DFT results

Task: estimate the DFT-PBE result for BaGeMn (P4/nmm, No. 129) ((001) plane strained biaxially by -2.4%).
Answer: cell parameter a 4.225 Å, cell parameter along the c axis 9.815 Å, ρ 5.021 g/cm³, mean NN distance 2.797 Å, distance from manganese to the closest atom in its first coordination shell 2.535 Å and longest Mn–X distance (X = first-shell neighbor) 2.535 Å
As measured, unstrained BaGeMn (P4/nmm) has a = 4.521, c = 7.906 Å (diffraction).

Task: estimate the PET-OMAD-S (machine-learned potential) result for SnSi5 (Imm2) (-3% biaxial strain in the (001) plane).
Answer: lowest zone-center optical phonon frequency (negative if imaginary) 76.55 cm^-1

Q: What does PET-OMAD-S (machine-learned potential) give for AsFeSb (Pmn2_1, No. 31) ((001) plane strained biaxially by +0.5%)?
A: The E(ε) − E(0) is 0.738 meV per atom and the mean in-plane stress (negative in compression) is 1.370 GPa.

Task: estimate the PET-OMat-S (machine-learned potential) result for AlN2Sc (R3m, No. 160) ((10-10) plane strained biaxially by +1.5%).
Answer: volume 12.9 Å³/atom

Q: What does BLYP give for RuCoNi2Si8 (P4/mmm) (remark: doubtful: it includes the strain energy of another functional's geometry)?
A: The E_f is -0.15 eV/atom.

Task: estimate the DFT-PBE result for N2TaW (Imm2, No. 44) ((001)-plane biaxial strain: +1.5%, cell clamped out of plane).
Answer: calculated electronic band gap 0.00 eV

Q: What does HSE06@PBE give for PbSe2Te2Zn3 (Cm, No. 8) ((010) plane strained biaxially by -2.4%)?
A: The calculated electronic band gap is 1.42 eV.

Task: estimate the WC result for MgPt (Pm-3m, No. 221).
Answer: electronic DOS in a window of about ±0.2 eV centered on the Fermi energy 0.487 states/eV per atom and Fermi velocity averaged over the Fermi surface 6.787 10⁵ m/s

Task: estimate the PET-OMAD-S (machine-learned potential) result for Li2O6TiW (R3, No. 146).
Answer: bulk elastic modulus 117 GPa

Task: estimate the DFT-PBE result for alpha-Zn3P2 (P42/nmc) (+1.6% biaxial strain in the (001) plane).
Answer: volume 19.2 Å³/atom
Experiment gives unstrained Zn3P2 (P42/nmc) a volume of 18.59 Å³/atom (diffraction).

Task: estimate the MACE-MPA-0 (machine-learned potential) result for LaRu3As2 (P6/mmm) (-1.6% biaxial strain in the (0001) plane).
Answer: volume 17.4 Å³/atom

Task: estimate the mBJ result for HfO6Sn2Ti (I4mm, No. 107) (remark: doubtful).
Answer: effective mass of electrons 1.43 mₑ